Formula & Symmetry & Functional & Result & lab value \\
\hline
Ca2GaAlO5 & Ima2 & r2SCAN & high-frequency dielectric constant 3.42; lowest Γ-point optical vibrational wavenumber 140 cm^-1; highest phonon frequency at Γ with the non-analytical term correction 770 cm^-1 & - \\
Ga2SbSe2 & R-3m & r2SCAN+rVV10 & bulk modulus B0 27 GPa & - \\
MgSiN2 & P4_12_12 & r2SCAN+rVV10 & bulk modulus B0 181 GPa & MgSiN2 (Pna21): bulk modulus 184 GPa (powder) \\
Sr8BiSb3Se2 & C2 & HSE06 & calculated minimum vertical gap between the valence and conduction bands 1.64 eV & - \\